Simulation summary

Task: estimate the r²SCAN result for LaYO3 (#148) (R-3 site ordering, fraction of unlike pairs = 50%).
Answer: formation energy -3.76 eV/atom

Task: estimate the optB88-vdW result for WNi7 (#225) (remark: doubtful: it includes the strain energy of another functional's geometry).
Answer: formation energy 0.01 eV/atom

Task: estimate the RPA@r2SCAN result for ZrNi2As2 (#139).
Answer: formation energy -0.53 eV/atom

Task: estimate the r2SCAN+rVV10 result for Mn2CrGeS6 (R3) (remark: doubtful: it includes the strain energy of another functional's geometry).
Answer: formation energy -0.82 eV/atom

Q: What does RPA@PBEsol give for Cu3Au-type SnNi3 (remark: doubtful: it includes the strain energy of another functional's geometry)?
A: The formation energy is -0.22 eV/atom.
Experimentally, SnNi3 (P63/mmc) has a formation enthalpy of -93.8 kJ/mol, or -0.243 eV per atom.

Task: estimate the PET-MAD-S 1.6 (machine-learned potential) result for LaPdAs (P-6m2).
Answer: formation energy -1.36 eV/atom

Task: estimate the r²SCAN result for CuCdHgGaTe4 (#82).
Answer: formation energy -0.35 eV/atom

Task: estimate the r2SCAN+rVV10 result for Ag2GeS3 (Cc) (remark: doubtful: it includes the strain energy of another functional's geometry).
Answer: formation energy -0.33 eV/atom
Measurements on Ag2GeS3 (Cmc21) find a formation enthalpy of -198 kJ/mol (298 K, EMF).

Task: estimate the N12 result for Ti2Co3Cu2 (R3m) (remark: doubtful: it includes the strain energy of another functional's geometry).
Answer: formation energy 0.13 eV/atom

Q: What does r²SCAN give for Ca2P2O7 (#12)?
A: The formation energy is -2.98 eV/atom.
Experiment gives Ca2P2O7 (beta, P41) a formation enthalpy of -3338.8 kJ/mol (298 K).

Q: What does LAK give for La3BiSe2 (P-3m1) (remark: doubtful: it includes the strain energy of another functional's geometry)?
A: The formation energy is -1.80 eV/atom.

Q: What does SOGGA give for SrCaInN (#63) (remark: doubtful: it includes the strain energy of another functional's geometry)?
A: The formation energy is -0.65 eV/atom.